* delafossite AgCrO2: DFT (PBE) (remark: not the ground state) volume per atom 12.3 Å3/atom [expt.: volume 11.90 Å³/atom (diffraction)]
* As3 Ga4 In2 P3 (Cm): PET-OMat-S (machine-learned potential) formation energy from the elements -0.31 eV atom⁻¹
* C1 In2 N1 Sc6 (Fm-3m), Cd_In center, 1 in 8: DFT (r2SCAN) mean density of states in a window of roughly ±0.4 eV centred on EF 0.298 states/eV per atom
* WC-type NbN: DFT (PBE) volume per atom 11.1 Å3/atom [expt.: volume 10.44 Å³/atom (diffraction)]